* Mg₂PBr [R3̄m, no. 166]: HSE06@PBE theoretical bandgap 1.9 eV
* ordered Ge₀.₅Sn₀.₅V₂C₂ [P3m1, no. 156]: AM05 theoretical bandgap 0.0 eV
* ordered W₀.₅Mo₀.₅SSe [Pm, no. 6]: HSE06 theoretical bandgap 1.2 eV [experiment: W0.5Mo0.5SSe (alloy, P63/mmc): optical gap 1.74 eV (nanostructure, UV-Vis absorbance)]
* germanium disulfide-II: GW (G0W0 from PBE) theoretical bandgap 3.5 eV [experiment: GeS2 (phase not stated): band gap 3.4 eV]
* ordered Hf₀.₅Zr₀.₅O₂ [Pmmn, no. 59]: B3LYP theoretical bandgap 6.2 eV
* FeNi [Fmmm, no. 69], +2% axial strain along [100] at fixed cross-section: PBEsol theoretical bandgap 0.0 eV
* cubic perovskite lead hafnate: HSE06 theoretical bandgap 3.6 eV [experiment: PbHfO3 (perovskite, Pbam): band gap 3.4 eV (optical measurement)]
* LaInO3 [R-3c], +2% uniaxial strain along [0001], other dimensions held: PBEsol theoretical bandgap 2.9 eV
* ordered W₀.₅Mo₀.₅S₁.₅Te₀.₅ [P3m1, no. 156], -3% (0001) biaxial strain: r2SCAN theoretical bandgap 0.7 eV
* α-gallium phosphate [P3₁21, no. 152]: WC theoretical bandgap 4.6 eV [experiment: band gap 7.1 eV]
* ScSi₂TaO₈ [I4̄m2, no. 119], under uniaxial strain of +1% in the [001] direction: HSE06 theoretical bandgap 5.2 eV
* AuAl [Pm-3m]: PBEsol theoretical bandgap 0.0 eV [experiment: AuAl (phase not stated): band gap 0 eV (metallic, no gap)]